DFT results

- potassium hexachloromanganate(II) (Im-3m), neutral vacancy on the Mn sublattice (VMn), simulation box of 44 atoms: r2SCAN+rVV10 calculated widest gap near the Fermi level 1.760 eV, calculated gap between filled and empty levels 0.000 eV
- La<sub>2</sub>Ni<sub>2</sub>Ga (C2/c): DFT-HSE06 density of states within about 0.4 eV of the Fermi level 0.521 states/eV per atom
- Mg2ZrPt3 (P-3m1), neutral Mg vacancy (site 1 of 3), 36-atom cell, from the pure elements: DFT-PBEsol defect formation energy 2.88 eV
- LiMnSb (P4/nmm), neutral Sb vacancy, 24-atom cell, from the pure elements: DFT-r2SCAN defect formation energy 3.49 eV
- NiCuAl<sub>3</sub> (P3m1), Fe on the Ni site (FeNi), dopant: Fe, 25%: MS-PBEl density of states within about 0.4 eV of the Fermi level 0.261 states/eV per atom
- RbTlS<sub>2</sub>O<sub>8</sub> (R32): DFT-r2SCAN lattice constant a 4.907 Å, lattice constant c 25.88 Å
- Pt<sub>2</sub>Zn<sub>3</sub>Ge<sub>2</sub> (P6<sub>3</sub>/mmc), In on the Zn site (InZn) (9-fold site), 1 out of 18: DFT-r2SCAN substitution energy 0.88 eV
- ScZr9In2 (P4/mmm), Sn substituting for In, 1 in 4: r2SCAN+rVV10 density of states within about 0.4 eV of the Fermi level 1.063 states/eV per atom
- Ni<sub>3</sub>PtSi<sub>8</sub> (Pm-3m): DFT-r2SCAN density 5.982 g/cm³, mean distance to the nearest neighbour 2.359 Å, lattice constant a 5.489 Å, mean distance from Ni to its 8 nearest neighbours 2.349 Å, mean distance from Pt to its 8 nearest neighbours 2.465 Å
- NaZnSb (P4/nmm), neutral Zn-on-Na antisite, under -1.5% of biaxial strain in the (001) plane, 24-atom cell: TPSS density of states within about 0.4 eV of the Fermi level 0.183 states/eV per atom
- HfZr3VN5 (I4mm): DFT-r2SCAN (remark: not the ground state) lattice constant a 3.204 Å, lattice constant c 22.56 Å, density 8.219 g/cm³, mean distance to the nearest neighbour 2.202 Å, shortest distance between two atoms 2.116 Å
- MgZn3O4 (Pmc21): DFT-r2SCAN lattice constant a 3.251 Å, lattice constant b 11.24 Å, lattice constant c 5.191 Å
- Y3NiGa3Si2 (P31m), neutral Si vacancy, 27-atom cell, from the pure elements: DFT-HSE06 (remark: doubtful: it includes the strain energy of another functional's geometry) defect formation energy 1.24 eV
- KAgCO3 (Pcca), neutral O interstitial, 24-atom cell: WC net spin moment of the cell 2 μB, largest spin moment on one atom 0.722 μB
- BaCuMnSe3 (Cmcm), (110) surface, 7.6 Å film: DFT-HSE06 ionization energy 4.53 eV
- Au<sub>5</sub>In<sub>9</sub>Sn (Cm), Pd on the Au site (PdAu) (site 1 of 5), 1 out of 15: OFR2 density of states within about 0.4 eV of the Fermi level 0.343 states/eV per atom
- Sr<sub>2</sub>SeBr<sub>2</sub> (R-3m), 2D slab, 1-layer slab: HSE12 electron affinity 2.81 eV
- Sc<sub>6</sub>As<sub>2</sub>S (110) (C2/m), film 10.6 angstroms in thickness: DFT (LDA) work function 3.54 eV
- Mg<sub>4</sub>Co<sub>3</sub>IrSn<sub>4</sub> (I-42m): MACE-MPA-0 (machine-learned potential) bulk modulus 74 GPa
- Mn3P (Cmcm), (001) surface, 3.4 Å film: r2SCAN+rVV10 (remark: not the ground state) density of states within about 0.2 eV of the Fermi level 0.488 states/eV per atom, spin polarisation near the Fermi level -2.30 %, largest spin moment on one atom 3.922 μB
- Mn<sub>2</sub>Fe<sub>2</sub>Co (11-20) (R3m), film 4.8 angstroms in thickness: HISS net moment 2.60 μB/atom
- PtNi<sub>3</sub> (P6<sub>3</sub>/mmc), Mn on the Ni site (MnNi), 1 out of 18: DFT-PBEsol lattice constant a 5.110 Å, lattice constant c 4.156 Å, mean distance from the doped site to its 12 nearest neighbours 2.556 Å, change in volume per atom 0.613 %
- Ta2Mo2SSe6I (Pm), close pair: PET-OMat-S (machine-learned potential) (remark: doubtful: it includes the strain energy of another functional's geometry) interaction energy of the pair (negative for attraction) 0.321 eV
- TiNb<sub>5</sub>Co<sub>6</sub> (Immm): DFT-PBEsol energy of formation -0.20 eV/atom
- cobalt distannide (I4/mcm), Mn on the Co site (MnCo), 1 out of 8: DFT-r2SCAN (remark: doubtful) substitution energy -0.41 eV
- SnSSe (Pm), I on the S site (IS) (site 2 of 4), dopant: I, 12.5%: r2SCAN+D3(BJ) calculated widest gap near the Fermi level 0.819 eV, calculated gap between filled and empty levels 0.000 eV; vs measured: SnSSe (alloy, P-3m1): band gap 1.59 eV (nanostructure, diffuse reflectance)
- ScZrRh<sub>6</sub> (P4/mmm), neutral vacancy on the Sc sublattice (VSc), 32-atom supercell, referenced to the pure elements: DFT-PBEsol defect formation energy 4.86 eV
- HfTi<sub>2</sub>Al<sub>4</sub> (I4/mmm), Pb on the Al site (PbAl), 1 out of 16: DFT-PBEsol substitution energy 0.97 eV
- Ag2CdSnSe4 (Pm), neutral Cd-on-Sn antisite, 32-atom cell: DFT-r2SCAN mean outward shift of the defect site's first shell of neighbours 0.096 Å, largest shift of a host atom 0.157 Å
- YNbN<sub>2</sub> (100) (Pnma), film 14.0 angstroms in thickness: DFT-r2SCAN surface energy 2.65 J/m2
- MgPd<sub>3</sub>Au<sub>12</sub> (P4/mmm), neutral vacancy on the Pd sublattice (VPd) (site 1 of 2), simulation box of 32 atoms: DFT-r2SCAN density of states within about 0.4 eV of the Fermi level 0.299 states/eV per atom
- RhCo<sub>3</sub>Ag<sub>2</sub> (P1): DFT-r2SCAN density of states within about 0.4 eV of the Fermi level 0.735 states/eV per atom, spin polarisation near the Fermi level -59.10 %, largest spin moment on one atom 2.117 μB